Computed values

DFT-r2SCAN gives NiIrBa2O6 [Fm-3m] a volume of 13 A^3/atom.

DFT-PBEsol gives K2MgCl2I2 [I4/mmm] a volume of 31 A^3/atom.

DFT-r2SCAN predicts that In2GaAs2Sb [P-3m1] has a volume of 23 A^3/atom.

DFT-PBEsol gives Ga2BaTe4 [P4/nbm] a volume of 34 A^3/atom.

MS0 gives ZrYN2 [R-3m] a volume of 13 A^3/atom.

HSEsol gives W3Mo3Nb4Ta2 [Cm] a volume of 16 A^3/atom.

MEAM (force field) predicts that Fe3CoMn2 [P4/mmm] (at 5 GPa) has a volume of 12 A^3/atom.

MACE-MPA-0 (machine-learned potential) gives InBa2KBr6 [R3] a volume of 45 A^3/atom.

MS-PBEl gives Nb2Hf2C3N [Pmmm] a volume of 12 A^3/atom.

r2SCAN+rVV10+SOC predicts that Mg2Hg5S7 [R3m] has a volume of 24 A^3/atom.

r2SCAN+SOC predicts that B19 IrW [Pmma] (-0.8% isotropic strain within the (001) plane) has a volume of 15 A^3/atom. Experiment gives unstrained IrW (Pmma) a volume of 14.78 Å³/atom (diffraction).

DFT-HSE06 gives Ca2PSb2 [Immm] a volume of 26 A^3/atom.